DFT results

barium metaniobate in Cm was studied in r2SCAN, where its volume equals 14.5 Å³ per atom. When BaNb2O6 (P21/c) is measured, the volume is 13.86 Å³/atom (diffraction).

Within r2SCAN+rVV10, TiHgAg2S4 in Pmn2_1 is found to have a net magnetic moment of 0.00 μB per atom.